* C12H4I4O2S4 (space group P-1, #2), ε_biax = -1% in the (100) plane: r2SCAN+rVV10 lattice constant a 6.902 Å, lattice constant b 7.356 Å, lattice constant c 9.646 Å, density 3.186 g/cm³, mean distance to the nearest neighbour 1.426 Å, shortest distance from O to its first shell of neighbours 1.239 Å; vs experiment: C12H4I4O2S4 (P-1): a = 7.1, b = 7.729, c = 9.751 Å (single crystal, 300 K, synchrotron single-crystal X-ray diffraction, on the paper's own axes)
* MoNi5Al4 (space group P4/mmm, #123), ε_biax = +1% in the (001) plane: r2SCAN lattice constant a 2.813 Å, lattice constant c 15.17 Å, density 6.882 g/cm³, mean distance to the nearest neighbour 2.481 Å, shortest distance from Ni to its first shell of neighbours 2.453 Å, longest distance from Ni to its first shell of neighbours 2.932 Å
* NaSbV4O12 (space group P-1, #2), ε_biax = +1% in the (001) plane: PBEsol lattice constant a 5.433 Å, lattice constant b 7.230 Å, lattice constant c 7.191 Å, density 3.460 g/cm³, mean distance to the nearest neighbour 1.773 Å, shortest distance from Sb to its first shell of neighbours 2.210 Å
* Cd2Hg2STe3 (space group P3m1, #156): r2SCAN lattice constant a 4.532 Å, lattice constant c 14.81 Å, density 6.560 g/cm³, mean distance to the nearest neighbour 2.732 Å, shortest distance from Hg to its first shell of neighbours 2.696 Å, longest distance from Hg to its first shell of neighbours 2.851 Å
* Sr4Zn (space group I4/mmm, #139): r2SCAN lattice constant a 4.044 Å, lattice constant c 27.30 Å, density 3.093 g/cm³, mean distance to the nearest neighbour 3.659 Å, shortest distance from Zn to its first shell of neighbours 3.402 Å, longest distance from Zn to its first shell of neighbours 3.402 Å
* C40 VSi2 (space group P6222, #180), ε_[0001] = -2%, uniaxial: r2SCAN lattice constant a 4.550 Å, lattice constant c 6.196 Å, density 4.804 g/cm³, mean distance to the nearest neighbour 2.439 Å, shortest distance from V to its first shell of neighbours 2.457 Å, longest distance from V to its first shell of neighbours 2.660 Å; vs experiment: unstrained VSi2 (C40, P6222): a = 4.56, c = 6.36 Å, density 4.63 g/cm³
* CoRuP2 (space group P21/m, #11), ε_[010] = -0.5%, uniaxial: r2SCAN lattice constant a 5.197 Å, lattice constant b 3.315 Å, lattice constant c 5.808 Å, density 7.367 g/cm³, mean distance to the nearest neighbour 2.258 Å, shortest distance from Co to its first shell of neighbours 2.225 Å
* GaVSe4 (space group Pnc2, #30): PBEsol lattice constant a 6.408 Å, lattice constant b 5.278 Å, lattice constant c 7.175 Å, density 5.975 g/cm³, mean distance to the nearest neighbour 2.444 Å
* ScMn2Al5 (space group I4/mmm, #139), ε_biax = +1.6% in the (001) plane: r2SCAN lattice constant a 4.039 Å, lattice constant c 15.50 Å, density 3.804 g/cm³, mean distance to the nearest neighbour 2.661 Å, shortest distance from Al to its first shell of neighbours 2.596 Å, longest distance from Al to its first shell of neighbours 2.929 Å
* C2H4N2O2 (space group P21/c, #14): HSE06+D3 lattice constant a 3.501 Å, lattice constant b 6.153 Å, lattice constant c 8.867 Å, density 1.655 g/cm³, mean distance to the nearest neighbour 1.100 Å, β of the conventional cell 112.3 °; vs experiment: a = 3.493, b = 6.195, c = 8.952 Å (single crystal, 100 K, single-crystal X-ray diffraction, on the paper's own axes)
* ZrSn2S4Se2 (space group C2/m, #12), ε_biax = +1.5% in the (001) plane: HSE06+D3 lattice constant a 19.52 Å, lattice constant b 3.751 Å, lattice constant c 6.134 Å, density 4.547 g/cm³, mean distance to the nearest neighbour 2.604 Å, shortest distance from S to its first shell of neighbours 2.574 Å
* TiIrSi (space group P-62m): r2SCAN lattice constant a 6.282 Å, lattice constant c 3.812 Å, density 10.26 g/cm³, mean distance to the nearest neighbour 2.492 Å
* Ni12In2AlGa (space group I4/mmm, #139), ε_biax = -1.6% in the (001) plane: PBEsol lattice constant a 5.039 Å, lattice constant c 14.61 Å, density 9.228 g/cm³, mean distance to the nearest neighbour 2.488 Å, shortest distance from Ga to its first shell of neighbours 2.478 Å, longest distance from Ga to its first shell of neighbours 2.520 Å
* SrCaFeGeO6 (space group I-4m2): PBEsol lattice constant a 5.349 Å, lattice constant c 7.559 Å, density 5.408 g/cm³, mean distance to the nearest neighbour 2.044 Å
* Lu4CuIn3 (space group P4/mmm), +1.6% biaxial strain in the (001) plane: r2SCAN lattice constant a 3.464 Å, lattice constant c 15.72 Å, density 9.756 g/cm³, mean distance to the nearest neighbour 3.109 Å, shortest distance from Cu to its first shell of neighbours 2.939 Å, longest distance from Cu to its first shell of neighbours 2.939 Å
* Ag5Al2 (space group I4/mmm), at 2.5 GPa: r2SCAN (remark: doubtful: the k-mesh, or the interpolation on it, may be too coarse) lattice constant a 3.159 Å, lattice constant c 22.67 Å
* CS2 (space group P42/mnm), at 2 GPa: HSE06+D3 lattice constant a 4.951 Å, lattice constant c 5.733 Å, density 1.799 g/cm³, mean distance to the nearest neighbour 1.538 Å, shortest distance from C to its first shell of neighbours 1.538 Å, longest distance from C to its first shell of neighbours 1.538 Å; vs experiment: CS2 (Cmce) at ambient pressure: density 1.554 g/cm³
* Sc4AlInSi4 (space group P4/m): r2SCAN lattice constant a 6.724 Å, lattice constant c 3.985 Å, density 4.000 g/cm³, mean distance to the nearest neighbour 2.576 Å, shortest distance from Al to its first shell of neighbours 2.578 Å, longest distance from Al to its first shell of neighbours 2.578 Å
* Sc3RuIr2Al3 (space group P-62m, #189), ε_[0001] = -2.4%, uniaxial: r2SCAN lattice constant a 7.384 Å, lattice constant c 3.155 Å, density 7.819 g/cm³, mean distance to the nearest neighbour 2.664 Å, shortest distance from Sc to its first shell of neighbours 2.773 Å, longest distance from Sc to its first shell of neighbours 3.155 Å
* HgZn4S3Se2 (space group Imm2, #44): HSE06 lattice constant a 3.960 Å, lattice constant b 3.977 Å, lattice constant c 28.33 Å, density 5.330 g/cm³, mean distance to the nearest neighbour 2.405 Å
* Ag2GeS3 (space group Cc, #9): r2SCAN lattice constant a 6.733 Å, lattice constant b 12.36 Å, lattice constant c 6.638 Å, density 4.800 g/cm³, mean distance to the nearest neighbour 2.308 Å, β of the conventional cell 105.5 °; vs experiment: Ag2GeS3 (orthorhombic, Cmc21): density 4.82 g/cm³ (experimental)
* Sr2MnO3 (space group C2/c, #15): r2SCAN (remark: not the ground state) lattice constant a 5.650 Å, lattice constant b 11.09 Å, lattice constant c 12.01 Å, density 4.922 g/cm³, mean distance to the nearest neighbour 2.158 Å, β of the conventional cell 93.79 °
* TiPdGe (space group Pnma, #62), ε_biax = -1.5% in the (100) plane: r2SCAN lattice constant a 6.500 Å, lattice constant b 3.787 Å, lattice constant c 7.441 Å, density 8.228 g/cm³, mean distance to the nearest neighbour 2.503 Å, shortest distance from Ge to its first shell of neighbours 2.430 Å; vs experiment: TiPdGe (Pnma): a = 6.371, b = 3.857, c = 7.537 Å (X-ray diffraction, on the paper's own axes)
* UPb (space group I41/amd, #141): PBEsol lattice constant a 4.503 Å, lattice constant c 10.05 Å, density 14.51 g/cm³, mean distance to the nearest neighbour 3.184 Å; vs experiment: a = 4.579, c = 10.518 Å (diffraction), density 13.27 g/cm³ (tetragonal, related to α-ThSi2, X-ray density, X-ray powder diffraction)
* Pt2Pd3Cu (space group P4/mmm, #123): r2SCAN lattice constant a 2.766 Å, lattice constant c 11.33 Å, density 14.81 g/cm³, mean distance to the nearest neighbour 2.686 Å, shortest distance from Cu to its first shell of neighbours 2.606 Å, longest distance from Cu to its first shell of neighbours 2.766 Å
* Cd5Mg2Te7 (space group R3m, #160): r2SCAN lattice constant a 4.621 Å, lattice constant c 79.05 Å, density 5.124 g/cm³, mean distance to the nearest neighbour 2.821 Å, shortest distance from Cd to its first shell of neighbours 2.834 Å, longest distance from Cd to its first shell of neighbours 2.845 Å
* KGaGeO4 (space group I-4): r2SCAN lattice constant a 5.521 Å, lattice constant c 22.66 Å, density 3.541 g/cm³, mean distance to the nearest neighbour 1.883 Å, shortest distance from Ge to its first shell of neighbours 1.721 Å, longest distance from Ge to its first shell of neighbours 1.804 Å
* ε-O (space group C2/m), at 6 GPa: rev-vdW-DF2 lattice constant a 7.777 Å, lattice constant b 5.632 Å, lattice constant c 3.867 Å, density 2.763 g/cm³; vs experiment: O2 (solid) at ambient pressure: density 1.33 g/cm³ (55 K, from structural data)
* Mg3CdSn2O6 (space group P4mm, #99): r2SCAN+rVV10 lattice constant a 3.922 Å, lattice constant c 12.51 Å, density 4.476 g/cm³, mean distance to the nearest neighbour 2.061 Å
* ramsdellite TiO2 (space group Pnma, #62), ε_[001] = -1.2%, uniaxial: HSE06 lattice constant a 9.483 Å, lattice constant b 2.956 Å, lattice constant c 4.834 Å, density 3.914 g/cm³, mean distance to the nearest neighbour 1.884 Å, shortest distance from Ti to its first shell of neighbours 1.876 Å; vs experiment: TiO2 (Pnma): a = 9.459, b = 2.958, c = 4.902 Å (diffraction, on the paper's own axes); unstrained TiO2 (TiO2-R (ramsdellite), Pnma): density 3.87 g/cm³
* InGaAl2Sb4 (space group P222): r2SCAN lattice constant a 3.185 Å, lattice constant b 7.808 Å, lattice constant c 7.892 Å, density 6.138 g/cm³, mean distance to the nearest neighbour 2.833 Å, shortest distance from Al to its first shell of neighbours 2.776 Å
* FeNiTi2O6 (space group R3, #146): r2SCAN lattice constant a 5.071 Å, lattice constant c 13.72 Å, density 4.994 g/cm³, mean distance to the nearest neighbour 1.921 Å